First-principles data

At the PBEsol level, ZrWSn2Se3S5 in P1, triclinic shows a volume per atom of 24 Å³/atom.
At the PET-OMAD-S (machine-learned potential) level, Ag2HgSiS2Te2 in Fmm2, orthorhombic shows a volume per atom of 26 Å³/atom.
According to optB86b-vdW, Sc2ZnGeO6 in R3, rhombohedral has a volume per atom of 11 Å³/atom.
At the PBEsol level, Ag2AlBS4 in I-4, tetragonal ((001) in-plane biaxial strain of -1.5%) shows a volume per atom of 18 Å³/atom.
At the r2SCAN+D3(BJ)+SOC level, stannite-type Ag2ZnSnS4 shows a volume per atom of 23 Å³/atom.
At the HSE06 level, BaAu2Sn2 in I4/mmm shows a volume per atom of 27 Å³/atom. In the lab, BaAu2Sn2 (P4/nmm) shows a volume of 25.76 Å³/atom (273 K, diffraction).
According to PET-MAD-S 1.6 (machine-learned potential), Hf2ZrRh in P4/mmm, tetragonal (uniaxially strained by -1.6% along [110]) has a volume per atom of 20 Å³/atom.
At the r2SCAN+rVV10 level, PbTa2O6 in P4/mmm, tetragonal (uniaxially strained by +1.5% along [001]) shows a volume per atom of 14 Å³/atom.
At the rev-vdW-DF2 level, ZrWS2Te2 in P3m1, trigonal (under 6 GPa pressure) shows a volume per atom of 22 Å³/atom.
According to PET-MAD-S 1.6 (machine-learned potential), MgCd2S3 in P-3m1, trigonal has a volume per atom of 19 Å³/atom.
According to r2SCAN, RbKMgH4 in I4mm, tetragonal (under 15 GPa pressure) has a volume per atom of 12 Å³/atom.
At the r2SCAN level, CeCo2P2 in I4/mmm, tetragonal (remark: doubtful) shows a volume per atom of 14 Å³/atom.
According to r2SCAN+SOC, BaRu2GeAs in I4mm has a volume per atom of 21 Å³/atom.
According to rMS-RPBEl, Mn3Cu in Pm-3m, cubic (remark: doubtful: the run may have ended in a false, metastable or unconverged electronic or spin state) has a volume per atom of 11 Å³/atom.
At the HSEsol level, MgPd5 in P-62m, hexagonal shows a volume per atom of 15 Å³/atom.
According to PET-MAD-S 1.6+D3(BJ) (machine-learned potential), Au2BrI in P-421m, tetragonal (uniaxially strained by +1% along [110]) has a volume per atom of 29 Å³/atom.
At the r2SCAN level, LiTcF6 in Fm-3m, cubic shows a volume per atom of 14 Å³/atom.
At the LDA level, cubic Laves phase TiCr2 (uniaxially strained by +0.5% along [111]) shows a volume per atom of 13 Å³/atom. As measured, unstrained TiCr2 (P63/mmc) has a volume of 14.05 Å³/atom (diffraction).
According to HSE06, MnFe5 in F-43m, cubic (under 5 GPa pressure) has a volume per atom of 13 Å³/atom.
At the r2SCAN level, Mg3Zn4Se7 in R3, rhombohedral shows a volume per atom of 24 Å³/atom.
At the PET-OMat-S+D3(BJ) (machine-learned potential) level, chalcopyrite ZnGeP2 in I-42d (-1% biaxial strain in the (001) plane) shows a volume per atom of 20 Å³/atom. Experiment gives unstrained ZnGeP2 (I-42d) a volume of 20.05 Å³/atom (diffraction).
At the rigid-ion Morse (force field) level, Sr2SnO4 in Cmce (at 10 GPa) (remark: doubtful) shows a volume per atom of 14 Å³/atom.
At the PBEsol level, BaPt2Cd2 in I4/mmm (at 3 GPa) shows a volume per atom of 22 Å³/atom.
At the HISS level, MoPAs in Cmc21 shows a volume per atom of 15 Å³/atom.